Calculated properties

HF$_{2}$⁻-mediated cleavage of the Ge-O bond of Ge(OH)$_{3}$-OH in water, 3 additional explicit H₂O, etchant at 1 mol L⁻¹, associative reaction path; ωB97M-V/SMD//B3LYP-D4 (remark: this method missed its lab check); electronic part (gas phase) of the Gibbs activation barrier at 25 °C -128.0 kJ/mol; continuum solvation contribution to the Gibbs energy of activation at 25 °C 88.9 kJ/mol; zero-point energy contribution to the Gibbs free energy of activation at 25 °C 13.2 kJ/mol; thermal enthalpy term in the activation free energy at 25 °C -1.2 kJ/mol; activation entropy term −TΔS‡ at 25 °C 53.5 kJ/mol
gas-phase dissociative ionization e⁻ + Si(OMe)3(OiPr) → Si(OMe)2(OiPr) + OCH3⁺ (rearranged) + 2 e⁻; ωB97M-V//ωB97X-D3(BJ) (remark: not checked against measurements); thermodynamic energy threshold E$_{thr}$ at 0 K 12.54 eV
gaseous Pt(CH3)2(cod), cod: 1,5-cyclooctadiene; ωB97X-D3(BJ); total dipole moment 3.82 D
underdense amorphous InGaZnO$_{4}$ of density 4.75 g/cm³, In atom (neighbours O at 2.10, 2.15, 2.15, 2.18 and 2.19 Å; nearest metal Zn at 2.92 Å; 4.38 Å from the defect) at an O vacancy (charge +1; the missing O was bonded to 3 In; nearest metals In at 1.8 Å, In at 2.0 Å, In at 2.2 Å, Zn at 3.2 Å and Zn at 3.4 Å); DFT-r2SCAN (remark: not checked against measurements; a learned potential made the glass; this method's Ga and In couplings were 30 to 70% too small in two measured radicals; the isotropic part lacks core polarization; this form is never the stable one in HSE06); A$_{iso}$(¹¹⁵In) 118 MHz; ¹¹⁵In hyperfine interaction along the principal axis of weakest coupling 117 MHz; middle eigenvalue of the In-115 hyperfine matrix (ordered by magnitude) 117 MHz; ¹¹⁵In A-tensor principal value (largest by absolute value) 120 MHz
tin-doped InAs (F-43m) with a dopant concentration of 6.6×10²⁰ atoms/cm³ (3.7% of the indium replaced), neutral dopants in a periodic supercell, lattice constants fixed at the undoped r2SCAN+rVV10 values, without SOC; TASK on r²SCAN geometries (remark: not checked against measurements; the sampled k-points may miss some valleys); E$_{F}$ − E$_{C}$ (undoped host with the same number of electrons in jellium) 1.288 eV
interstitial O at the coincidence interface of B20 CoSi(001) with Ti(0001), area per solute 1.15 nm², surface cell ratio 6:15, relative rotation 0°, residual Ti strain 3.4% / -0.5%; DFT-PBEsol (remark: the same calculation in r2SCAN missed its lab check; an idealized interface, with no sites tried inside the Ti; the partner has distorted; the interface was relaxed in a higher electronic state; the conductor would break within itself first); Rice-Wang ΔW$_{sep}$ per solute, solute retained on the cleaved Ti surface (< 0 embrittling) -1.24 eV
CH$_{3}$-functionalized α-cristobalite SiO$_{2}$(101) with 4.9 Si–CH$_{3}$ sites/nm², C atom (bonded to 3 H and Al; one of 2 alike) of intact adsorbed AlMe2Cl, 0.61 nm⁻² coverage; r²SCAN+rVV10; r(C-H) 1.09 Å; r(C-Al) 1.96 Å; height above the topmost non-hydrogen atom of the adsorbate-free surface 1.1 Å
Al1 Nb1 Ni2 (Fm$\bar{3}$m); RPBE (remark: the lattice has imaginary phonons at 295 K in one or more functionals); length of lattice vector a 6.0362 Å [experiment: a = 5.97 Å]
gaseous TaOBr2⁺, singlet, cation of: dibromooxotantalum; ωB97X-D3(BJ); harmonic frequency ω_1 (of 6 modes, lowest first) 77 cm-1; harmonic frequency ω_2 (of 6 modes, lowest first) 166 cm-1; harmonic frequency ω_3 (of 6 modes, lowest first) 220 cm-1; harmonic frequency ω_4 (of 6 modes, lowest first) 315 cm-1; harmonic frequency ω_5 (of 6 modes, lowest first) 342 cm-1; harmonic frequency ω_6 (of 6 modes, lowest first) 1096 cm-1
hydroxylated ($\bar{1}$11) face of monoclinic-phase ZrO$_{2}$ bearing 4.5 bridging OH groups per square nanometer, O atom (in CH3O3S; bonded to S, and to Zr of the surface; one of 2 alike) of reacted MeSO3H (split into CH3O3S (on Zr) and H (on O)), 0.75 nm⁻² coverage; r²SCAN on r²SCAN+rVV10 geometries (remark: other products may be lower); atoms-in-molecules (AIM) charge on O in the ground state -1.38 e; atoms-in-molecules (AIM) charge on O with the core vacancy present and its charge counted -0.79 e; ΔN$_{Bader}$ of the adsorbate (core-hole state minus ground state, overestimates charge transfer) 0.16; full span of initial-state O 1s XPS shifts within the set of like atoms (highest − lowest) 0.22 eV
bcc tungsten (110) junction with an approximately 10 Å thick melt-quenched W$_{2}$B film at the interface, most stable of 3 small samples, stacking sequence given bottom to top, close-packed rows aligned; DFT-r2SCAN (remark: a learned potential made the glass; the film has reacted with the leads); Bader charge per area on the lower W (positive = electron loss) 2.7 e/nm²; W$_{2}$B net Bader charge per unit interface area -4.7 e/nm²; σ$_{Bader}$(W, top) 2.0 e/nm²
Hg2 Pt1 (P4/mmm); DFT-r2SCAN (remark: the lattice has imaginary phonons at 295 K in one or more functionals); length of lattice vector a 4.766 Å; c 2.951 Å [experiment: a = 4.68, c = 2.91 Å]
substrate-free cubic CeO$_{2}$ film (Fm-3m fluorite phase, (100) orientation, 2 cation layers), before adsorption; HSE06 on r²SCAN+rVV10 geometries (remark: not checked against measurements; it may have no barrier to the lower form; only metastable); E$_{surf}$ (mean of both faces) 1.7 J m⁻²; energy relative to the bulk cubic (fluorite, Fm-3m) phase 1557.0 meV per cation; absolute electrostatic potential energy difference between the vacuum regions on either side of the slab 0.05 eV
La1 Ni2 Sn2 (P4/nmm), after r2SCAN structural relaxation; r²SCAN + Boltzmann transport with a constant mean free path (remark: this method missed its lab check); apparent carrier density 1/(e·abs(⟨R$_{H}$⟩)) at 295 K 7.61 ×10²² cm⁻³; Hall mobility at 295 K normalized to a 1 nm mean free path 0.620 cm2/V·s
hydrogenation of the surface acac ligand to Hacac* by CH$_{3}$OH*, leaving CH$_{3}$O*, on Ru(10$\bar{1}$1), Hacac: acetylacetone (enol), acac: acetylacetonate; rev-vdW-DF2 (remark: not checked against measurements); reaction energy at infinite separation of the adsorbed species -0.09 eV
amorphous Zn2SiO4, reaction Si-O + HF → Si-F + H-O of one molecule with one Si-O bond, at one 1.61 Å bond picked as typical, with the attacked Si bonded to 4 O, and the leaving O to 1 Si and 2 Zn at angles of 130° and 139° to the bond; PBE0-D3(BJ) on r²SCAN+rVV10 geometries (remark: a learned potential made the glass); theoretical Γ-point band gap of the cell before the molecule is introduced 4.85 eV